Calculated properties

Tb4Bi3 in I-43d; r2SCAN+rVV10, Reuss's bound at 300 K; vdW-corrected r2SCAN Reuss bound on the bulk modulus at T = 300 K: 61.7 GPa
hexagonal Ba5Bi3 in P63/mcm, No. 193; r2SCAN+rVV10, Reuss's bound at 300 K; vdW-corrected r2SCAN Reuss bound on the bulk modulus at T = 300 K: 23.3 GPa
rhombohedral SnTe; r2SCAN+rVV10, Reuss's bound at 300 K; vdW-corrected r2SCAN Reuss bound on the bulk modulus at T = 300 K: 34.7 GPa; vs experiment: SnTe (Fm-3m): bulk modulus = 37.8 GPa (isotropic average of measured elastic constants)
pilsenite (Bi4Te3); r2SCAN+rVV10, Reuss's bound at 300 K; vdW-corrected r2SCAN Reuss bound on the bulk modulus at T = 300 K: 29.7 GPa